Simulation summary

- AuCu7Sn8 intermetallic (P2/m), neutral interstitial H, supercell size: 32 atoms: rev-vdW-DF2 density of states within about 0.4 eV of the Fermi level 0.328 states/eV per atom
- MgPd4In3 intermetallic (I4/mmm), Mg-site Al, 1 of 4 replaced: DFT-PBEsol (remark: doubtful) substitution energy -0.06 eV
- ordered In0.5Al0.5P0.5Sb0.5 (010) surface (Cc), 12.7 Å thick: GW (G0W0@r²SCAN) theoretical smallest direct gap 2.205 eV
- Zr4Pd3PtSnGeSi2 (Cm): DFT-HSE06 theoretical band gap 0.81 eV
- Cu2SiS3 (010) surface (Fdd2), 11.0 Å thick: DFT (LDA) (remark: doubtful: the result may owe much to the strain of another method's geometry) electron affinity 4.23 eV
- magnesium indium aluminum nitride (Mg3InAlN4) (Cc), neutral N vacancy (next to 1 Al, 1 In and 4 Mg), supercell size: 36 atoms: DFT-r2SCAN mean outward shift of the defect site's first shell of neighbours 0.089 Å, largest shift of a host atom 1.034 Å
- Nb2CuZn3 intermetallic (P63/mmc), (10-10) facet, 4.3 Å thick: DFT-HSE06 density of states within about 0.2 eV of the Fermi level 0.503 states/eV per atom
- Mg4La2PtAg intermetallic (Amm2), (110) facet, 9.7 Å thick: DFT-r2SCAN surface energy 1.16 J/m2
- Ti8Mn2CoRh5 intermetallic (I4/mmm): DFT-PBEsol theoretical band gap 0.00 eV
- D03 Ta3W (110) surface, 6.9 Å thick: DFT-HSE06 theoretical band gap 0.00 eV
- GdCd2 (P6/mmm): DFT-HSE06 magnetic moment 2.56 μB/atom
- Zr6Zn5In intermetallic (Immm), (001) facet, 19.6 Å thick: SevenNet-l3i5 (machine-learned potential) surface energy 1.18 J/m2
- LaIrPdGa2 intermetallic (P4/nmm), neutral Pd vacancy, 30-atom cell, μ_i = μ_i(pure element): PET-OMat-S (machine-learned potential) formation energy 1.44 eV
- niobium nickel telluride (NbNiTe5) (Cmcm): r²SCAN+D3(BJ) lattice constant a 3.680 Å, lattice constant b 13.27 Å, lattice constant c 15.10 Å, density 7.111 g/cm³, mean distance to the nearest neighbour 2.633 Å, mean spacing of the layers 6.635 Å [experiment: a = 3.656, b = 13.075, c = 15.111 Å (X-ray diffraction, on the paper's own axes)]
- Zr5TaGe4 (P4/m): LAK theoretical band gap 0.00 eV
- Ti2Rh8ZnIn3Ga2 (I4/mmm): SG4 (remark: doubtful: it includes the strain energy of another functional's geometry) energy of mixing from TiRh4Zn2Ga and TiRh4In2Ga in the P4/mmm structure -4.649 meV/atom
- nickel germanide (NiGe) (P4/nmm), (001) facet, 14.4 Å thick: HSEsol+SOC (remark: doubtful) density of states within about 0.2 eV of the Fermi level 0.412 states/eV per atom
- ZnMnAsO (P4/nmm): WC largest spin moment on one atom 3.895 μB
- calcium iridium boride (CaIr2B2) (Fddd), (010) facet, 4.6 Å thick: DFT-r2SCAN surface energy 1.91 J/m2
- TiNi3Si4 (Pmc21), neutral Ni vacancy (8-fold site), 32-atom cell: DFT-HSE06 density of states within about 0.4 eV of the Fermi level 0.303 states/eV per atom
- titanium molybdenum silicide (Ti4MoSi3) (Cmmm), neutral Ti vacancy, supercell size: 32 atoms: DFT-r2SCAN mean outward shift of the defect site's first shell of neighbours -0.036 Å, largest shift of a host atom 0.258 Å
- Ba3Sc2BiO9 (P-3m1), neutral Sc-on-Ba antisite (site 1 of 2), 30-atom cell, from the pure elements: DFT-HSE06 (remark: doubtful: it includes the strain energy of another functional's geometry) formation energy -2.76 eV
- Sn2HgBi2 intermetallic (P-1), (100) facet, 13.2 Å thick: DFT-PBEsol work function 4.18 eV
- platinum palladium selenide (Pt3PdSe8), freestanding sheet: DFT-PBEsol theoretical widest gap near the Fermi level 0.970 eV, theoretical gap between filled and empty levels 0.970 eV
- niobium tin sulfide (NbSn2S6) (R-3): TM density of states within about 0.4 eV of the Fermi level 0.255 states/eV per atom
- zirconium indium nitride (Zr6In2N) (Fm-3m), N-site P, 1 of 4 replaced: DFT-PBEsol substitution energy 1.73 eV
- silver(I) arsenate (Ag3AsO4) (P-43n), As-site Na, 1 of 4 replaced: DFT-PBEsol density of states within about 0.4 eV of the Fermi level 0.439 states/eV per atom
- Sc2CrH6 (Fm-3m), (111) surface, 15.0 Å film: PET-OMat-S+D3(BJ) (machine-learned potential) surface energy 1.37 J/m2
- Ir2Rh intermetallic (P-3m1), (0001) facet, 13.2 Å thick: r²SCAN+SOC surface energy 2.38 J/m2
- α-boron (R-3m), substitutional Li impurity (6-fold site), 1 of 48 replaced: rSCAN (remark: doubtful: it includes the strain energy of another functional's geometry) substitution energy 4.00 eV
- Ag12Al5Ga (P-62m): DFT-HSE06 theoretical band gap 0.00 eV
- CrMn2Pt (P4/mmm): DFT-r2SCAN (remark: doubtful) density of states within about 0.4 eV of the Fermi level 0.354 states/eV per atom, spin polarisation near the Fermi level -43.77 %, shear modulus (Hill average) 81.61 GPa, Young's modulus (Hill average) 202.7 GPa, elastic constant C11 194.8 GPa, elastic constant C12 77.79 GPa